Simulation summary

Within PW91, a 2D sheet of WMoO<sub>6</sub> (uniaxially strained by -2.4% along a shortest lattice vector) (remark: doubtful) is found to have an electron affinity χ of 6.8 eV.

Within PBEsol, orthorhombic Ba<sub>2</sub>SnTiO<sub>6</sub> (#38) (uniaxial [001] strain of +1.5%, laterally clamped) is found to have a theoretical smallest valence-to-conduction band gap at the same k-point of 2.627 eV.

Within PET-OMat-S (machine-learned potential), VMn (Pm-3m) (-3% biaxial strain in the (001) plane) is found to have a total energy per atom referenced to zero strain of 35.36 meV/atom and an avg. in-plane stress (+ = tension) of -16.63 GPa.

Within PET-MAD-S 1.6 (machine-learned potential), rhombohedral PbZnSeTe (#160) is found to have an E<sub>form</sub> of -0.5 eV/atom.

tetragonal Pb<sub>2</sub>NbTiO<sub>6</sub> (#123) was studied in PBEsol (remark: doubtful: the k-mesh, or the interpolation on it, may be too coarse), where its DOS within ~0.2 eV of E<sub>F</sub> equals 0.230 states/eV per atom.

rhombohedral Rb<sub>4</sub>SrMn<sub>3</sub>F<sub>12</sub> (#166) was studied in PBE+U, where its cell parameter a equals 6.339 Å and its lattice parameter c equals 32.61 Å.

rhombohedral In<sub>3</sub>GaSb<sub>4</sub> (#160) was studied in PET-OMat-S (machine-learned potential), where its compression modulus equals 38 GPa.

Within HSE06@PBE, a sheet of SnCdSe2 (+0.75% uniaxial strain along a shortest lattice vector) (remark: doubtful) is found to have an ionisation energy of 5.9 eV.

tetragonal Ni<sub>3</sub>Zn<sub>2</sub>Ga (#123) was studied in r²SCAN (remark: doubtful: it includes the strain energy of another functional's geometry), where its E<sub>form</sub> equals -0.3 eV/atom.

Within PBE, hexagonal CoAg<sub>2</sub>Cu (#187) ((0001)-plane biaxial strain: +0.5%) is found to have a cell parameter a of 2.772 Å, a lattice parameter c of 8.958 Å, a mass density of 9.420 g/cm^3, a mean distance to the closest neighbouring atom of 2.752 Å, a shortest Co–neighbor distance in the first coordination shell of 2.754 Å and a longest Co bond length in the first coordination shell of 2.772 Å.

tetragonal Ti<sub>4</sub>TaC<sub>5</sub> (#139) was studied in MS2, where its DOS within ~0.2 eV of E<sub>F</sub> equals 0.196 states/eV per atom.

orthorhombic Sn<sub>3</sub>Ge<sub>3</sub>Si<sub>4</sub> (#44) (+0.75% uniaxial deformation along [010]) was studied in LDA (remark: doubtful), where its DOS within ~0.2 eV of E<sub>F</sub> equals 0.062 states/eV per atom.

Within SCAN, TaO2 (Pa-3) (on the lattice of RuO2) is found to have a theoretical VBM–CBM gap of 0.0 eV. As measured, TaO2 (P42/mnm) has a band gap of 0.3 eV (film, spectroscopic ellipsometry).

HfW2Si6 (C2/m) was studied in TPSS, where its DOS within ~0.2 eV of E<sub>F</sub> equals 0.218 states/eV per atom.

Within PBE, Ca3MnAl9Si5 (P-62m) is found to have an E<sub>form</sub> of -0.2 eV/atom.

Within CHGNet 0.3.0 (machine-learned potential), kalininite (ZnCr<sub>2</sub>S<sub>4</sub>) ((001)-plane biaxial strain: -2.4%) is found to have a volume per atom of 18 Å³ per atom. Measurements on unstrained ZnCr2S4 (Fd-3m) find a volume of 17.78 Å³/atom (diffraction).

cubic Cd<sub>4</sub>N (#221) was studied in PET-OMat-S (machine-learned potential), where its G<sub>H</sub> equals 9.97 GPa, its modulus of elasticity (Hill average) equals 28.29 GPa, its c<sub>11</sub> equals 70.14 GPa, its c<sub>12</sub> equals 51.75 GPa, its c<sub>44</sub> equals 10.53 GPa and its ν<sub>VRH</sub> equals 0.418.

Within PET-OMat-S (machine-learned potential), PbSn (Pm-3m) is found to have an E<sub>form</sub> of 0.1 eV/atom.

cubic Hf<sub>5</sub>SiN<sub>8</sub> (#216) was studied in PBEsol (remark: without LO-TO splitting), where its highest-frequency Γ mode without LO–TO splitting equals 840 1/cm.

Within PBEsol, Ba2CaTi3O9 (Cmmm) (+1.2% shear strain between [001] and [100]) (remark: doubtful: the result may have an error that comes from the set-up or the analysis) is found to have a m<sub>e</sub>* of 0.57 m_0.

Within PBEsol, orthorhombic TiMoSi<sub>4</sub> (#22) is found to have a cell parameter a of 4.653 Å, a unit-cell parameter b of 8.185 Å, a lattice parameter c of 8.519 Å, a mass density of 5.244 g/cm^3 and a mean distance to the closest neighbouring atom of 2.503 Å.

rhombohedral MgZnHf<sub>2</sub>O<sub>6</sub> (#146) (-2.4% biaxial (0001) strain at constant perpendicular cell length) was studied in PBEsol (remark: doubtful), where its orientationally averaged effective hole mass (harmonic average) equals 2.377 m_0.

Within PBEsol, a sheet of Al2SeS is found to have a thickness d from the bottommost to the topmost atom of 4.837 Å, a cell parameter a of 3.629 Å and a mean Al-site bond distance (CN = 4) of 2.431 Å.

PbSb2O6 (R3) was studied in PBEsol, where its E<sub>form</sub> equals -1.2 eV/atom.